crystal  space group  system  theory  remark  result  expt.
TbY₂AuZn₂  #164  -  HSE12  -  average DOS within approximately ±0.2 eV of the Fermi level 0.523 states/eV per atom; spin polarization near EF -2.27 %; largest atomic spin magnetic moment 6.156 μB  -
Ba₂SnGe  #38  (001)-plane biaxial strain: +2.25%, cell clamped out of plane  DFT (PBEsol)  -  average DOS within approximately ±0.2 eV of the Fermi level 0.378 states/eV per atom; mean magnitude of the group velocity on the Fermi surface 3.040 10⁵ m/s; ΔE vs. the undeformed cell 7.986 meV/atom; direction-averaged in-plane stress σip (positive for tension) 1.598 GPa  -
TaRh₂Al  #225  -  r2SCAN+SOC  -  average DOS within approximately ±0.2 eV of the Fermi level 0.932 states/eV per atom  -
MgB₂GeN₄  #121  +2.4% axial strain in the [100] direction  GW (G0W0 from HSE06)  -  calculated bandgap energy 4.76 eV  -
W4SiC3  Fmm2  -  OFR2  -  ΔHf 0.12 eV atom⁻¹  -
Mo6RuAg  Pm-3  -  r2SCAN meta-GGA  -  average DOS within approximately ±0.2 eV of the Fermi level 1.143 states/eV per atom  -
NaZnCl₃  #36  -  HSE06+D3(BJ)  -  calculated bandgap energy 5.65 eV  -
Zr₂TaRh  #65  -  HSEsol  -  average DOS within approximately ±0.4 eV of the Fermi level 0.634 states/eV per atom  -
cubic double perovskite strontium aluminum tantalate  -  under an applied pressure of 8 GPa  HSE06 hybrid DFT  -  lattice parameter a 7.684 Å; theoretical density 7.015 g/cm3; mean nearest-neighbour (NN) spacing 2.057 Å; minimum first-shell coordination distance d_min of Al 1.883 Å; maximum distance from Al to its first-shell neighbors 1.883 Å; volume strain εV -3.829 %  Sr2AlTaO6 (Fm-3m) at ambient pressure: a = 7.795 Å (polycrystal)
SrZnB₂O₅  #5  -  optB88-vdW  doubtful  hole effective mass mh* harmonically averaged over directions 2.376 m₀  -
ZrSSe  #164  using the PtSSe cell parameters  HSE06+D3(BJ)  doubtful: it relaxed to a cell whose proportions differ from the given one's by over 8%; without LO-TO splitting  top zone-centre optical mode 408 1/cm  -
BaSrNBr  #160  -  PET-OMAD-S (machine-learned potential)  -  cell volume per atom 25.7 Å^3/atom  -
YNiLiSi2  I-4m2  -  DFT (PBEsol)  -  lowest zone-centre optic mode frequency (negative when imaginary) 150.3 1/cm  -
Ti6PdIn  Pm-3  -  r2SCAN+SOC  -  average DOS within approximately ±0.2 eV of the Fermi level 1.138 states/eV per atom  -
La₂YScO₆  #146  -  r2SCAN meta-GGA  doubtful  CBM effective mass 1.68 m₀  -
Y₂SbO₂  #139  -  LDA+U  -  average DOS within approximately ±0.2 eV of the Fermi level 0.132 states/eV per atom  -